formula, space group, case, functional, a [Å], lattice constant b [Å], c-axis length [Å], mass density [g/cm³], average nearest-neighbor distance [Å], smallest first-neighbour distance of oxygen [Å], experiment
monoclinic C₂H₈MgN₂O₄S₂, P2₁/c, at 4 GPa, HSE06+D3, 7.156, 9.047, 6.291, 1.825, 1.140, 0.973, "C2H8MgN2O4S2 (P21/c): a = 7.869, c = 7.488 Å (diffraction, on the paper's own axes)"